DFT results

Compound, Space group, System, measured, Theory, Remark, Magnetic moment per atom [μ_B/atom]
MnLaSbO, P4/nmm, -, -, GGA-PBE, not the ground state, 0.90
Mn2Sb, P4/nmm, -, "saturation moment per atom 0.553 μB (polycrystal, SQUID magnetometry)", GGA-PBE, not the ground state, 1.67
Ga5Cu3Gd2, Ibam, -, -, PBE+U, -, 0.00
CeLaBr6, P-6, "[11-20] axis strained by +2%, remaining dimensions unchanged", -, PBE+D3(BJ)+U, -, 0.12
Sn2Co3Mn3, Amm2, -, -, GGA-PBE, -, 1.43
TiWHf2O8, Pm, "biaxially strained by -2.4% in the (001) plane, cell otherwise fixed", -, r²SCAN, -, 0.12
Al4Ni15V, P4/mmm, -, -, GGA-PBE, -, 0.10
Ni2PdCo2, R-3m, -, -, GGA-PBEsol, -, 1.01